Computed values

- MoF3 (R-3c), (01-12) surface: DFT (r2SCAN) surface energy σ 0.8 J m-2
- ordered InSb₀.₅P₀.₅ (P4̄m2): DFT (r2SCAN) E_form of the lowest-energy stoichiometric antisite pair 2.04 eV
- Ag3NSeO3 (R3c): r2SCAN+rVV10 ΔEf -0.1 eV atom⁻¹
- HfTi2O6 (C2/m): r2SCAN+U mass density 5.93 g/cm³, formation energy ΔEcp relative to the most competing phases 64 meV/atom
- La2Cu2In (P4/mbm), (201) surface: DFT (r2SCAN) WF 3.2 eV
- CuAu-ordered Ga2AsP (P-4m2): DFT (r2SCAN) magnetic moment per atom 0.0 μ_B/atom
- SrGdRh4 (F-43m): DFT (r2SCAN) rms group velocity of electrons at the Fermi energy 4.46 10⁵ m/s, plasma energy along the a direction 4.45 eV, plasma frequency ωp along b 4.45 eV, c-axis plasma frequency 4.45 eV
- Al7 Ca6 O16 (I4̄3d): hybrid DFT (HSE06) theoretical energy gap 0.0 eV
- Fe1 O4 W1 (P1̄): r2SCAN+U K0 149 GPa; vs expt.: Fe1 O4 W1 (P2/c): bulk modulus 136 GPa (powder, high-pressure XRD to 20 GPa)
- Al2 O6 Sr3 (R3c): the study of doping limits (r2SCAN, against HSE06's band edges) p-type doping limit relative to the valence band maximum 1.62 eV
- Cu1 Li2 Rh1 (Pmmm): r2SCAN+rVV10 transport spin polarization (negative if minority spins dominate) 0.00 %, rms group velocity of electrons at the Fermi energy 6.46 10⁵ m/s, minimum plasma frequency over all directions 2.85 eV, ρλ figure of merit 10.8 10⁻¹⁶ Ω m², best-axis resistivity scaling figure of merit ρ0 × λ 7.5 10⁻¹⁶ Ω m², ρ0λ along the worst transport axis 29.6 10⁻¹⁶ Ω m²
- Ba1 Ga1 Na1 S3 (Pnma): hybrid DFT (HSE06) mean atomic volume 25 Å³/atom; vs expt.: volume 24.86 Å³/atom (296 K, diffraction)